Calculated properties

formula; symmetry; case; functional; remark; result; measured
Au1 Mg8 P8 Pd19; I4/mmm, #139; -; optPBE-vdW; -; density of states N(E) averaged over approximately EF ± 0.4 eV 0.234 states/eV per atom; -
Al2 Mo1(001); Cmcm, #63; t_film = 9.2 Å; HISS; -; work function 4.05 eV; -
YZn3N3; P63/mmc; -; DD-RSH-CAM; -; "theoretical largest spacing between adjacent energy levels near the Fermi level 2.097 eV; theoretical electronic gap between occupied and empty levels 2.097 eV"; -
Si2 Ta2 Ti1(100); P4/mbm, #127; t_film = 13.2 Å; r²SCAN; -; work function 4.28 eV; -
V3W3Cr2; Immm; (010) surface, 8.5 Å film; GAM; -; work function 4.61 eV; -
Au4 Ge1 Zn1(010); Fddd, #70; t_film = 6.7 Å; HSEsol; doubtful: it includes the strain energy of another functional's geometry; specific surface energy 1.01 J m⁻²; -
Pt4AgCu5; P4/mmm; (101) surface, 5.4 Å film; HSE; -; theoretical band gap 0.00 eV; -
Cr1 Ga2 Ir1(110); Fm-3m, #225; t_film = 4.3 Å; DFT-LDA; -; "density of states N(E) averaged over approximately EF ± 0.2 eV 0.669 states/eV per atom; spin polarization ratio near the Fermi energy 14.76 %; maximum local spin moment 3.427 Bohr magnetons"; -
thortveitite-type manganese pyroarsenate(110); -; t_film = 5.2 Å; DFT-LDA; not the ground state; magnetic moment 0.91 μ_B/atom; -
Al1 C2 Mo2 Ti1; P6_3/mmc, #194; Re_{Mo} center, substitution level 1/16; HSE; -; substitution energy E_sub 0.36 eV; -
Al1 P1 S1 Zn1(11-20); R3m, #160; t_film = 13.4 Å; r²SCAN; -; theoretical minimum direct band gap 2.373 eV; -
Ca1 In1 N1 Sr1; Cmcm, #63; Mg_{Ca} center, substitution level 1/8; r²SCAN; -; substitution energy E_sub 0.45 eV; -
Ba2 Ca1 S3(100); Immm, #71; t_film = 6.4 Å; N12-SX; -; theoretical minimum direct band gap 2.102 eV; -
ordered In0.25Al0.75P0.75Sb0.25(11-20); R3m, #160; t_film = 4.1 Å; optPBE-vdW; doubtful: it includes the strain energy of another functional's geometry; specific surface energy 0.63 J m⁻²; -
Fe8 Ga1(110); I4/mmm, #139; t_film = 17.9 Å; BEEF-vdW; doubtful: it includes the strain energy of another functional's geometry; specific surface energy 2.58 J m⁻²; -
K1 Rb1 Se5(010); Cm, #8; t_film = 21.0 Å; HSE; -; theoretical minimum direct band gap 1.701 eV; -
α-iron disilicide(110); -; t_film = 5.7 Å; HISS; -; work function 4.90 eV; FeSi2 (Cmce): work function 4.7 eV (film, ultraviolet photoelectron spectroscopy)
Po1 Y1; Fm-3m, #225; -; HSE; -; density of states N(E) averaged over approximately EF ± 0.4 eV 0.677 states/eV per atom; -
Nb1 S8 W3; R-3m, #166; -; GFN1-xTB (tight binding); doubtful: it includes the strain energy of another functional's geometry; energy of mixing ΔE_mix (reference states: NbS2 and WS2, both in space group R-3m) -42.25 meV atom⁻¹; -
As1 Bi3 Cl4 Te4; Cm, #8; -; PET-MAD-S 1.6+D3(BJ) (machine-learned potential); -; volume 31.7 A^3/atom; -
ordered Ga0.25Al0.75As0.25Sb0.75(11-20); P3m1, #156; t_film = 8.5 Å; DFT-LDA; -; ionization potential (IP) 5.24 eV; -
Fe1 Ir1 La1 Si2; I-4m2, #119; -; GGA-PBEsol; -; incompressibility 146 GPa; -
Al3 Ni2 Ru3 Ti2(110); P4mm, #99; t_film = 8.5 Å; optPBE-vdW; -; work function 4.78 eV; -
Bi4 Co2 Hf3 Sc5 Zr4; Amm2, #38; -; r2SCAN+rVV10; -; "density of states N(E) averaged over approximately EF ± 0.4 eV 0.747 states/eV per atom; energy of mixing ΔE_mix (reference states: Hf4Zr2CoBi2 and Zr2Sc4CoBi2, both in space group Amm2) 38.17 meV atom⁻¹"; -
Al2 S2 Se1; C2/m, #12; 2D sheet, layer count 2; DFT-LDA; -; electron affinity 4.00 eV; -
Cs2KInCl6; Fm-3m; (110) surface, 15.4 Å film; mTASK; -; electron affinity 1.54 eV; -
PtPbBi6I12; R-3; Cl substituting for I (2-fold site), 1 in 24; PET-OMAD-S+D3(BJ) (machine-learned potential); -; substitution energy E_sub -0.25 eV; -
In3 Sc1 Ti3(0001); P6_3/m, #176; t_film = 9.4 Å; HISS; -; work function 4.19 eV; -
VTeSe4; P-1; sheet, 1 layer; r2SCAN+D3(BJ); -; ionization potential (IP) 5.16 eV; -
Al2 In3 Ti3; -; film with its surfaces parallel to the (10-10) planes, thickness: approx. 13 Å, indexing: ordered cell, substitution: Ga for outermost Al; HSE; -; work function 3.93 eV; -
Rh4Sn3Sb; Pm; neutral B interstitial, 32-atom cell; vdW-DF-C09; -; density of states N(E) averaged over approximately EF ± 0.4 eV 0.353 states/eV per atom; -
stibnite antimony trisulfide; Pnma, #62; Ir_{Sb} center (3-fold site), substitution level 1/24; rVV10; -; substitution energy E_sub 0.98 eV; -